(11-20) rhombohedral InAlBi<sub>2</sub> surface (R-3m), t<sub>film</sub> = 4.3 Å; rev-vdW-DF2; ionization energy 4.49 eV
monoclinic Ni<sub>3</sub>IrSi<sub>4</sub> (Pm), neutral point defect Ir<sub>Ni</sub> (site 3 of 3), relative to the pure elements, supercell of 32 atoms; r²SCAN (remark: doubtful: it includes the strain energy of another functional's geometry); energy of formation -0.62 eV
tetragonal AgO (P4<sub>2</sub>/mmc); GGA-PBE; theoretical bandgap 0.00 eV [lab value: AgO (P21/c): band gap 1.1 eV (upper end of a quoted experimental range)]
beta-BiI; PBE+D3(BJ); enthalpy of formation -0.50 eV atom⁻¹ [lab value: formation enthalpy -13.33 kcal/mol (298 K)]